DFT results

## ZrAl2SrO6 (space group R32)
SevenNet-l3i5 (machine-learned potential) results
volume: 10.5 Å³/atom

## MoGa4 (space group Immm)
PBEsol results
calculated band gap: 0.00 eV

## ordered Ga0.75Al0.25Sb0.25As0.75 (space group Cm)
GFN1-xTB (tight binding) results
elastic Debye temperature: 264.9 K

## PbZnO2 (space group P4mm), using the ZnSnO2 cell parameters
rev-vdW-DF2 results
mean distance to the nearest neighbour: 2.078 Å
mean distance from the Pb site to its 4 nearest neighbours: 2.326 Å

## Fe4O3F5 (space group Amm2)
PBEsol results
net magnetic moment: 0.03 μB/atom

## NaGaSSe (space group P3m1)
PBE+D3(BJ) results
volume: 25.4 Å³/atom

## ordered PbSnSeTe0.5S0.5 (space group P4/mmm)
PBEsol0 results
remark: doubtful: the k-points may have missed a band edge, or a crossing of bands
calculated smallest direct gap: 0.911 eV

## TaPO5 (space group C2/c), -3.6% biaxial strain in the (100) plane, other dimensions held
CHGNet 0.3.0 (machine-learned potential) results
energy relative to the unstrained cell: 20.33 meV/atom
mean in-plane stress, positive in tension: -6.839 GPa

## MoSeTe (space group P-6m2)
GW (G0W0@PBE) results
calculated band gap: 0.86 eV

## Ir2MgO4 (space group Fd-3m), (001)-plane biaxial strain: +1%
PBEsol results
density: 9.618 g/cm³
mean distance to the nearest neighbour: 2.057 Å
shortest distance from O to its first shell of neighbours: 2.051 Å
longest distance from O to its first shell of neighbours: 2.076 Å
strain normal to the (001) plane: -1.410 %

## ordered In0.5Ga0.5Te (space group P-6m2), (0001)-plane biaxial strain: +0.8%
PBEsol+D3 results
volume: 32.4 Å³/atom

## BeCuN (space group P2_1/c)
PBE+D4 results
mean electron effective mass: 0.49 m_e

## PdAg2O2 (space group Immm), pressure: 4 GPa
r2SCAN results
remark: without LO-TO splitting
highest zone-center phonon frequency: 483 cm-1

## ReSTe (space group P6_3mc)
LDA results
volume: 19.8 Å³/atom
observed: ReSTe (F-43m): volume = 21.19 Å³/atom (diffraction)

## HfZrCN (space group R3m), using the TiHfCN cell parameters
PBE results
density of states within about 0.2 eV of the Fermi level: 0.211 states/eV per atom
mean Fermi velocity: 9.257 10⁵ m/s

## 2H-WSe2
GFN1-xTB (tight binding) results
volume: 18.9 Å³/atom
observed: volume = 20.15 Å³/atom (diffraction)